Os2Ge3 (Pbcn): calculated and measured properties

Density. Calculations give 13 g/cm³ with r2SCAN+rVV10 and 12.9 g/cm³ with r²SCAN. Experiment gives 12.82 g/cm³ (orthorhombic, Ru2Si3 type).

Volume. Calculations give 15.28 Å³/atom with r2SCAN+rVV10 and 15.41 Å³/atom with r²SCAN. In the lab it is 14.96 Å³/atom (diffraction).